{"compound": "Al2AsSb", "space_group": "R3m", "method": "HSE06", "theoretical minimum direct energy gap [eV]": 1.125}
{"compound": "wolframite-type nickel molybdate", "system": "under uniaxial strain of -1.2% in the [100] direction", "method": "r2SCAN+rVV10", "remark": "not the ground state", "theoretical band gap [eV]": 1.49, "measured": "unstrained NiMoO4 (P2/c): band gap = 1.7 eV (polycrystal, 295 K, optical reflectance edge)"}
{"compound": "MgCdCuInSe4", "space_group": "Cm", "method": "HSE06", "remark": "doubtful", "hole conductivity effective mass (directional harmonic mean) [m0]": 0.448}
{"compound": "SnGe7", "space_group": "P-4m2", "method": "HSE12", "remark": "without LO-TO splitting", "highest optical phonon frequency at Γ [cm-1]": 295, "measured": "Ge0.875Sn0.125 (alloy, diamond cubic, biaxially strained, Fd-3m): highest zone-centre phonon = 291.1 cm⁻¹ (film, 300 K, Raman spectroscopy)"}
{"compound": "Co7Al", "space_group": "Fm-3m", "method": "r2SCAN", "lowest q = 0 optical phonon frequency ν_opt (minus sign if imaginary) [cm-1]": 136.3}
{"compound": "VRh", "space_group": "Pm-3m", "method": "PBEsol", "density ρ [g/cm3]": 9.424, "nearest-neighbor distance averaged over all atoms [angstrom]": 2.602, "lattice parameter along the a axis [angstrom]": 3.004, "average nearest-neighbor distance at the 8-coordinate Rh site [angstrom]": 2.602}
{"compound": "Cs2HgS2", "space_group": "I4/mmm", "method": "PET-OMat-S (machine-learned potential)", "enthalpy of formation [eV per atom]": -0.90}
{"compound": "silica", "space_group": "P21/c", "system": "(100)-plane biaxial strain: +1.5%", "method": "HSE06", "theoretical minimum direct energy gap [eV]": 7.421, "measured": "unstrained SiO2 (P42/mnm): optical gap = 8.75 eV (single crystal, 290 K, optical absorption threshold)"}
{"compound": "SrCaLa4In2N2", "space_group": "I4/mmm", "method": "r2SCAN", "atomic volume [Å^3/atom]": 26.9}
{"compound": "chalcopyrite magnesium silicon nitride", "space_group": "I-42d", "system": "under uniaxial strain of +4.5% in the [110] direction", "method": "HSE06", "theoretical band gap [eV]": 4.88, "measured": "unstrained MgSiN2 (wurtzite-type superstructure, orthorhombic, Pna21): band gap = 5.6 eV (powder, X-ray absorption and emission spectroscopy)"}
{"compound": "ScWF6", "space_group": "Fm-3m", "method": "r2SCAN", "density of electronic states g(E) within roughly 0.2 eV on either side of the Fermi level [states/eV per atom]": 1.441}
{"compound": "RbB2NbO6", "space_group": "R-3", "method": "HSE06", "theoretical minimum direct energy gap [eV]": 3.832}
{"compound": "ZrNiSi", "space_group": "Pnma", "method": "r2SCAN", "remark": "without LO-TO splitting", "highest optical phonon frequency at Γ [cm-1]": 399}
{"compound": "Ba2ZrPdO6", "space_group": "Fm-3m", "method": "r2SCAN", "lattice parameter along the a axis [angstrom]": 8.191, "density ρ [g/cm3]": 6.869, "nearest-neighbor distance averaged over all atoms [angstrom]": 2.197, "average distance between Ba and its 12 nearest neighbours [angstrom]": 2.896}
{"compound": "La2Pt2IBr", "space_group": "C2/m", "method": "r2SCAN+D3(BJ)-ATM", "enthalpy of formation [eV per atom]": -1.68}
{"compound": "dimanganese boride", "space_group": "I4/mcm", "method": "PET-OMat-S (machine-learned potential)", "atomic volume [Å^3/atom]": 8.8, "measured": "volume = 9.29 Å³/atom (diffraction)"}